Formula	Space group	Case	Functional	Remark	Cell volume per atom [Å³ per atom]	observed
InBi	P-6m2	+1% uniaxial strain along [0001]	PET-OMAD-S (machine-learned potential)	doubtful: it relaxed to a cell whose proportions differ from the given one's by over 8%	28.4	unstrained InBi (P4/nmm): volume 29.88 Å³/atom (diffraction)